First-principles data

| crystal | space group | case | expt. | functional | remark | result |
|---|---|---|---|---|---|---|
| Sc3InGaN5 | Imm2 | - | - | mBJ | - | electron effective mass m* 0.47 mₑ |
| WMo2Se4Te2 | P3m1 | +2.4% uniaxial strain along [11-20] | - | r²SCAN+D3(BJ) | - | calculated VBM–CBM gap 0.5 eV |
| tetragonal FeBi₂ intermetallic | #140 | 90° magnetic spiral | - | PBEsol | - | magnetic moment per atom 0.0 Bohr magnetons per atom |
| orthorhombic strontium oxide SrO₂ | #62 | - | SrO2 (I4/mmm): volume 13.76 Å³/atom (diffraction) | PBEsol | - | volume per atom 17 Å3/atom |
| hexagonal Hf₆SnBi₂ intermetallic | #189 | under uniaxial strain of -3% in the [0001] direction | - | HISS | - | average DOS within approximately ±0.2 eV of the Fermi level 0.309 states/eV per atom |
| monoclinic BiAsSe₃ | #11 | - | - | PBEsol+D3(BJ) | - | calculated direct band gap 0.680 eV |
| AuCuO | P21/m | - | - | HSE06 | - | shortest O–neighbor distance in the first coordination shell 1.861 Å; longest center-to-vertex distance in the O coordination polyhedron 2.060 Å |
| tetragonal yttrium rhodium phosphide YRh₂P₂ | #129 | - | - | rSCAN | - | average DOS within approximately ±0.2 eV of the Fermi level 0.479 states/eV per atom |
| tetragonal YScZr₆Cu₄ intermetallic | #107 | - | - | PBEsol | doubtful: it relaxed to a cell whose proportions differ from the given one's by over 8% | average DOS within approximately ±0.4 eV of the Fermi level 0.895 states/eV per atom |
| tetragonal silver gallium sulfide AgGaS₂ | #122 | lattice fixed to that of AgGaSe₂ | unstrained AgGaS2 (I-42d): band gap 2.73 eV | HSE06@PBE | - | calculated VBM–CBM gap 1.8 eV |
| La2Rh2PdSn3 | Amm2 | - | - | r2SCAN | - | volume per atom 24 Å3/atom |
| Sr2Ir | C2/m | - | - | HSE06 | - | speed of sound (shear waves, polycrystal) 1.496 km s⁻¹; elastic Debye temperature θ_D 156.0 K |
| monoclinic barium indium oxide BaIn₂O₄ | #11 | ε_biax = +1.6% in the (100) plane | unstrained BaIn2O4 (monoclinic, P21/c): band gap 2.8 eV (powder, diffuse reflectance) | TPSSh | - | calculated direct band gap 3.194 eV |
| wurtzite MgTe | #186 | [112̄0] axis strained by -4.5%, remaining dimensions unchanged | - | PBEsol | - | harmonic mean of the directional hole effective masses 0.480 mₑ; E(ε) − E(0) 11.73 meV/atom; uniaxial normal stress (compression negative) -2.540 GPa |
| tetragonal hafnium iron boride HfFe₂B₂ | #139 | ε_biax = +1.5% in the (001) plane | - | PBEsol | - | unit-cell parameter a 3.421 Å; c 8.779 Å; ρ 10.08 g cm⁻³; average nearest-neighbor distance 2.113 Å; shortest Hf–neighbor distance in the first coordination shell 2.591 Å; longest center-to-vertex distance in the Hf coordination polyhedron 2.783 Å |
| orthorhombic cobalt tantalum niobium antimonide CoTaNbSb₃ | #24 | - | - | PET-OMat-S (machine-learned potential) | - | ΔE_f 0.0 eV per atom |
| CsLuO2 | R-3m | - | - | MACE-MPA-0 (machine-learned potential) | - | shear modulus (VRH average) 50.79 GPa; E_VRH 127.9 GPa; elastic stiffness c11 190.3 GPa; elastic stiffness c12 55.48 GPa; elastic stiffness c13 36.15 GPa; elastic stiffness c33 166.4 GPa |
| cubic CoAu₇ intermetallic | #225 | - | - | PET-OMat-S (machine-learned potential) | not the ground state; without LO-TO splitting | ω_max(Γ) 153 cm^-1 |
| orthorhombic vanadium chromium gallium boride VCr₂GaB₄ | #47 | - | - | AM05 | - | average DOS within approximately ±0.2 eV of the Fermi level 0.476 states/eV per atom |
| PuRh3 | Pm-3m | +1% biaxial strain in the (110) plane | unstrained PuRh3 (AuCu3 type, Pm-3m): band gap 0 eV (metallic, no gap) | r2SCAN | - | calculated VBM–CBM gap 0.0 eV |
| monoclinic ZrNb₄ intermetallic | #12 | - | - | PBEsol | - | volume per atom 18 Å3/atom |
| rhombohedral molybdenum aluminum oxide MoAlO₂ | #166 | - | - | PET-MAD-S 1.6 (machine-learned potential) | - | wavenumber of the lowest-lying optical phonon at the Brillouin zone centre (negative if imaginary) 164.2 cm^-1 |
| HfZrTaO6 | Cmmm | - | - | PBEsol | - | volume per atom 11 Å3/atom |
| rhombohedral Pb₂CoTeO₆ | #148 | under uniaxial strain of +3.6% in the [0001] direction | - | HSE06 | - | calculated VBM–CBM gap 3.4 eV |